Simulation summary

1. LiBa2CuP2 (space group P-6m2): HSE06 lattice constant a 4.349 Å, lattice constant c 8.881 Å, density 4.648 g/cm³, mean distance to the nearest neighbour 2.791 Å
2. Rh3Ni3Cu2Al8 (space group P4/mmm): PBEsol (remark: without LO-TO splitting) top optical phonon 387 cm⁻¹
3. Au2PdIn (space group I4/mmm): PBEsol (remark: without LO-TO splitting) top optical phonon 152 cm⁻¹
4. HfMnRhGe (space group F-43m): LDA energy of formation -0.5 eV per atom
5. MnRh2Ga (space group Fm-3m): rSCAN net moment 1.1 μB per atom
6. HfMo2Se8 (space group P-3m1): r2SCAN+D3(BJ) calculated band gap 0.4 eV
7. Rb2LiPF6 (space group Fm-3m): PET-MAD-S 1.6+D3(BJ) (machine-learned potential) volume 14 Å³ per atom
8. Tl2LiGaF6 (space group Fm-3m): LDA volume 13 Å³ per atom
9. M-type LuTaO4 (space group C2/c), +1% biaxial strain in the (100) plane: PBEsol volume 12 Å³ per atom [observed: unstrained LuTaO4 (P2/c): volume 11.92 Å³/atom (diffraction)]
10. Zr2MnIr2CuAl2 (space group P-4m2), P-4m2 order with 67% unlike pairs: PBEsol density of states within about 0.4 eV of the Fermi level 0.452 states/eV per atom, energy relative to the P-4m2 order with 100% unlike pairs 60.26 meV/atom
11. GdO2 (space group P4_2/mnm): PBEsol net moment 2.0 μB per atom
12. W3S2Se2Te2 (space group P3m1), at 1.5 GPa: r2SCAN+rVV10 hole mass (harmonic mean over directions) 0.972 m_e
13. WCoPt6 (space group Fmmm), lattice fixed to that of WCoNi6: HISS calculated band gap 0.0 eV
14. MgAsF5 (space group Immm): HSE06 volume 14 Å³ per atom
15. MnN2Se2 (space group C2/m), spins up-up-down: PBEsol+SOC net moment 0.2 μB per atom
16. PtSSe (space group P3m1), at a pressure of 1.5 GPa: r2SCAN+D3(BJ) volume 19 Å³ per atom